DFT results

When a sheet of MoS2 (+1% uniaxial strain along a shortest lattice vector) is calculated with HSE06, the theoretical VBM–CBM gap is 2.1 eV. We ran LDA on CuGe2ZrO5 in P3m1, trigonal and found that its theoretical VBM–CBM gap is 0.0 eV. We ran r2SCAN on MoPt2-type WPt2 and found that its theoretical VBM–CBM gap is 0.0 eV. When GeSi5N8 in Pm, monoclinic (biaxially strained by +1.5% in the (001) plane) is calculated with PBEsol, the theoretical VBM–CBM gap is 3.7 eV. When PbGeP2 in P3m1, trigonal is calculated with PBE, the theoretical VBM–CBM gap is 0.2 eV. When Al4AsP3 in P-43m, cubic is calculated with HSE06@PBE, the theoretical VBM–CBM gap is 2.0 eV. We ran LDA on Ga3InSb4 in P3m1, trigonal and found that its theoretical VBM–CBM gap is 0.0 eV. In the lab, Ga0.75In0.25Sb (alloy, F-43m) shows a band gap of 0.5 eV (polycrystal, 300 K, electrical and optical). We ran r2SCAN on In4AlP5 in R3m, rhombohedral and found that its theoretical VBM–CBM gap is 1.2 eV. Measurements on Al0.2In0.8P (P63mc) find a band gap of 1.8 eV (nanostructure, 300 K, broad cathodoluminescence peak assigned to the shell). When beta-Y2Si2O7 in C2/m, monoclinic (-0.8% [001] uniaxial strain) is calculated with HSE06@PBE, the theoretical VBM–CBM gap is 6.5 eV. When ZrTiSi4 in F222, orthorhombic (-1.2% [100] uniaxial strain) is calculated with PBE, the theoretical VBM–CBM gap is 0.0 eV. We ran HSE06 on a nanosheet of WSSe and found that its theoretical VBM–CBM gap is 2.4 eV. When tetragonal BaTiO3 (biaxially strained by -1% in the (110) plane) is calculated with PBEsol, the theoretical VBM–CBM gap is 1.8 eV. Experimentally, unstrained BaTiO3 (P4mm) has a band gap of 3.25 eV. We ran PBEsol on CoV2RuO6 in R3, rhombohedral (biaxially strained by -1% in the (0001) plane) and found that its theoretical VBM–CBM gap is 0.0 eV. We ran HSE06 on GeSiO4 in Cmmm, orthorhombic (fixed SnSiO4 cell) and found that its theoretical VBM–CBM gap is 2.7 eV. When PtPb2 in I4/mmm, tetragonal is calculated with rSCAN, the theoretical VBM–CBM gap is 0.0 eV. When ZnSnO2 in Pm is calculated with HSE06@PBE, the theoretical VBM–CBM gap is 1.5 eV.